{"compound": "intermetallic CoNiPtCu3", "space_group": "P3m1", "system": "superlattice with a 1 + 1 repeat", "method": "EAM (force field)", "volume [Å³ per atom]": 11.9}
{"compound": "4H-ZnS", "method": "HSE06@PBE", "computed band gap [eV]": 3.47, "measured": "band gap = 3.85 eV (4H)"}
{"compound": "NiPtAg2Cu4", "space_group": "P4/mmm", "system": "1 + 1 superlattice", "method": "LDA", "density of states within about 0.4 eV of the Fermi level [states/eV per atom]": 0.400}
{"compound": "TiSe2 (titanium selenide)", "system": "2D sheet, 2L, θ = 180°, Se atop Se", "method": "PBE", "computed smallest direct gap [eV]": 0.712}
{"compound": "NbWTa2S3Te3Se2", "space_group": "P3m1", "system": "2 + 2 superlattice", "method": "rVV10", "density of states within about 0.4 eV of the Fermi level [states/eV per atom]": 0.637}
{"compound": "Al2 As3 Ga2 Sb1", "space_group": "P3m1", "system": "superlattice with a 2 + 2 repeat", "method": "PBEsol", "elastic Debye temperature [K]": 315.1}
{"compound": "cubic CsPbBr3", "space_group": "Pm-3m", "method": "r2SCAN", "mean electron mass [electron masses]": 0.23}
{"compound": "Pd", "space_group": "Fm-3m", "method": "PBEsol", "volume [Å³ per atom]": 14.6, "measured": "volume = 14.75 Å³/atom (diffraction)"}
{"compound": "As2 Co1 Cu1 P2", "space_group": "P-1", "system": "superlattice with a 2 + 2 repeat", "method": "LDA", "density of states within about 0.4 eV of the Fermi level [states/eV per atom]": 0.295}
{"compound": "intermetallic CoCu", "space_group": "P4/mmm", "system": "superlattice with a 3 + 3 repeat", "method": "PBEsol", "net moment [μB per atom]": 0.84}
{"compound": "Al1 As1 Ga1 P1", "space_group": "P-4m2", "system": "superlattice with a 2 + 2 repeat", "method": "HSE06@PBE", "computed band gap [eV]": 1.85}
{"compound": "S1 Se1 Ti1", "system": "2D sheet, bilayer, 180° twist, S on top of Se", "method": "LDA", "density of states within about 0.2 eV of the Fermi level [states/eV per atom]": 0.255}
{"compound": "Ge1 Sc2 Se2 Te2", "system": "2D sheet, parallel bilayer, Se-on-Te stacking", "method": "HSE06", "remark": "doubtful: the step to a band edge, which was taken from another method's bands, may not hold here", "work function [eV]": 5.57}
{"compound": "intermetallic MnFe3Pt2Co2", "space_group": "Amm2", "method": "PBEsol", "density [g/cm³]": 12.27, "mean distance to the nearest neighbour [Å]": 2.520, "lattice constant a [Å]": 3.733, "lattice constant b [Å]": 7.355, "lattice constant c [Å]": 7.203, "mean distance from Co to its 12 nearest neighbours [Å]": 2.581}
{"compound": "Ga1 In1 S1 Se1", "system": "2D sheet, parallel bilayer, Se-on-In stacking", "method": "HSE06+D3(BJ)", "remark": "doubtful", "ionization potential [eV]": 6.65}
{"compound": "CdHg2Zn3S6", "space_group": "Cm", "method": "PBE+D3(BJ)", "remark": "doubtful: it includes the strain energy of another functional's geometry", "energy of formation [eV per atom]": -0.61}